Simulation summary

With DFT (PBEsol), we obtain for Hg2MgPAs (space group P3m1, no. 156) a density of 8.244 g/cm³, a mean distance to the nearest neighbour of 2.700 Å, a lattice constant a of 4.217 Å, a lattice constant c of 6.950 Å and a mean distance from the Hg site to its 7 nearest neighbours of 2.882 Å. Calculations on ZrGeO4 (space group Pmn21) with DFT (PBEsol) yield a density of 5.689 g/cm³, a mean distance to the nearest neighbour of 1.943 Å, a lattice constant a of 3.094 Å, a lattice constant b of 9.316 Å, a lattice constant c of 4.615 Å and a mean distance from the Zr site to its 6 nearest neighbours of 2.077 Å. Calculations on MgGe2TeO6 (space group Fm-3m, no. 225) with DFT (PBE) yield a density of 5.376 g/cm³, a mean distance to the nearest neighbour of 2.100 Å, a lattice constant a of 7.861 Å and a mean distance from the Ge site to its 12 nearest neighbours of 2.780 Å. With DFT (PBEsol), we obtain for Bi2Ni2TiSr (space group R3m, no. 160) a density of 8.448 g/cm³, a mean distance to the nearest neighbour of 2.573 Å, a lattice constant a of 4.371 Å, a lattice constant c of 23.91 Å and a mean distance from the Bi site to its first shell of neighbours of 2.622 Å. With DFT (PBE), we obtain for Dy2O2Te (space group I4/mmm, no. 139) (remark: doubtful: the run may have ended in a false, metastable or unconverged electronic or spin state) a density of 8.121 g/cm³, a mean distance to the nearest neighbour of 2.502 Å, a lattice constant a of 3.952 Å, a lattice constant c of 12.69 Å and a mean distance from the Dy site to its 4 nearest neighbours of 2.256 Å. In the lab, Dy2O2Te (I4/mmm) shows a = 3.923, c = 12.403 Å (X-ray diffraction). Calculations on ZnGeN2 (space group R3m, no. 160) with PBE+D3(BJ) yield a density of 5.896 g/cm³, a mean distance to the nearest neighbour of 1.880 Å, a lattice constant a of 3.198 Å and a lattice constant c of 15.84 Å. Calculations on TiMoSi2 (space group R-3m, no. 166) with DFT (PBEsol) yield a density of 5.334 g/cm³, a mean distance to the nearest neighbour of 2.494 Å, a lattice constant a of 3.465 Å, a lattice constant c of 17.96 Å and a mean distance from the Mo site to its 6 nearest neighbours of 2.489 Å. Calculations on InAlSb2 (space group P3m1) with DFT (PBEsol) yield a density of 5.023 g/cm³, a mean distance to the nearest neighbour of 2.710 Å, a lattice constant a of 4.470 Å, a lattice constant c of 7.360 Å and a mean distance from the Sb site to its 4 nearest neighbours of 2.746 Å.